Computed values

CoMn (space group P-3m1)
functional: PBEsol
density: 9.280 g/cm³
mean distance to the nearest neighbour: 2.409 Å
lattice constant a: 2.451 Å
lattice constant c: 7.836 Å
mean distance from the Mn site to its 12 nearest neighbours: 2.430 Å

Bi2AlSbTe6, sheet
functional: PBE
remark: doubtful
electron affinity: 4.14 eV

In2GaSb3 (space group P3m1)
functional: RPBE
bulk modulus: 35 GPa

ordered In<sub>0.5</sub>Ga<sub>0.5</sub>AlO<sub>3</sub> (space group R3), [11-20] axis strained uniaxially by +1.5%
functional: MACE-MPA-0 (machine-learned potential)
energy relative to the unstrained cell: 1.916 meV/atom
uniaxial stress, positive in tension: 4.092 GPa

LaOs4Sb12 (space group Im-3)
functional: PET-MAD-S 1.6 (machine-learned potential)
formation energy: -0.22 eV/atom

Ba<sub>4</sub>BiSb (space group I4mm), under biaxial strain of -1% in the (001) plane
functional: TPSS
remark: doubtful
density of states within about 0.2 eV of the Fermi level: 0.639 states/eV per atom

Mn<sub>2</sub>Ir<sub>4</sub>HgGe (space group R-3m), under biaxial strain of +3% in the (0001) plane, other dimensions fixed
functional: PBE
density of states within about 0.2 eV of the Fermi level: 0.622 states/eV per atom
spin polarisation near the Fermi level: 82.48 %
largest spin moment on one atom: 3.542 μB
energy relative to the unstrained cell: 36.84 meV/atom
mean in-plane stress, positive in tension: 12.07 GPa

wurtzite GaAs (space group P63mc), on the lattice of AlAs
functional: GFN1-xTB (tight binding)
bulk modulus: 96 GPa
lab value: unstrained GaAs (zincblende, F-43m): bulk modulus 74.8 GPa

ordered Ga<sub>0.5</sub>Al<sub>0.5</sub>P (space group R3m)
functional: PET-OMAD-S+D3(BJ) (machine-learned potential)
remark: without LO-TO splitting
highest zone-center phonon: 447 cm-1

IrCu<sub>3</sub> (space group Pmm2), cell parameters taken from IrCo<sub>3</sub>
functional: PBE
calculated band gap: 0.00 eV

Mg<sub>3</sub>H<sub>4</sub>O<sub>5</sub> (space group P-3m1)
functional: LDA
formation energy: -2.18 eV/atom

Na<sub>2</sub>WO<sub>4</sub> (space group Fd-3m), P = 10 GPa
functional: PET-OMAD-S (machine-learned potential)
volume: 11.9 Å³/atom
lab value: Na2WO4 (Fd-3m) at ambient pressure: volume 13.59 Å³/atom (298 K, diffraction)

Ge<sub>2</sub>Si<sub>5</sub>C<sub>5</sub> (space group P3m1), P = 0.5 GPa
functional: GFN1-xTB (tight binding)
remark: doubtful: it relaxed to a cell whose proportions differ from the given one's by over 8%
volume: 13.7 Å³/atom

Ba<sub>4</sub>ZrSn<sub>3</sub>O<sub>12</sub> (space group Im-3m)
functional: PBE
formation energy: -2.47 eV/atom

Ge<sub>2</sub>SnN<sub>4</sub> (space group Pm)
functional: PBEsol
volume: 13.6 Å³/atom

InBP<sub>2</sub> (space group R3m), under biaxial strain of +1.5% in the (10-10) plane
functional: PBE
volume: 18.9 Å³/atom

ordered In<sub>0.5</sub>Al<sub>0.5</sub>N (space group I-42d)
functional: HSE06@PBE
calculated smallest direct gap: 2.509 eV
lab value: In0.5Al0.5N (alloy, wurtzite, P63mc): optical gap 2.56 eV (film, sputtered on sapphire, degenerate n-type 10^20-10^21 cm-3, Burstein-Moss shifted)

CHf2O6 (space group C2)
functional: revPBE
volume: 14.2 Å³/atom

ordered Hg<sub>0.5</sub>Zn<sub>0.5</sub>O (space group P3m1)
functional: SevenNet-l3i5 (machine-learned potential)
remark: without LO-TO splitting
highest zone-center phonon: 520 cm-1

Hf<sub>2</sub>ZrSSe<sub>5</sub> (space group P3m1)
functional: GW (G₀W₀@PBE)
calculated smallest direct gap: 1.764 eV

ordered HgSe<sub>0.4</sub>Te<sub>0.6</sub> (space group I-4m2)
functional: PBEsol
volume: 32.3 Å³/atom

LaB<sub>6</sub> (space group Pm-3m), cell parameters taken from CaB<sub>6</sub>
functional: MACE-MPA-0 (machine-learned potential)
remark: without LO-TO splitting
highest zone-center phonon: 1303 cm-1
lab value: unstrained LaB6 (Pm-3m): highest zone-centre phonon 1258 cm⁻¹ (single crystal, A1g mode, highest of the Raman-active modes, Raman scattering)

ZnV<sub>2</sub>O<sub>6</sub> (space group C2/m)
functional: PBE
remark: doubtful: this method may have relaxed the cell to another structure than the given one
calculated smallest direct gap: 2.363 eV

BiPd (space group P6<sub>3</sub>/mmc)
functional: rSCAN
density of states within about 0.2 eV of the Fermi level: 0.434 states/eV per atom